Calculated properties

Calculations on fcc Rh with PBE yield a mean atomic volume of 14.0 A^3/atom. Experimentally, it has a volume of 13.75 Å³/atom (diffraction).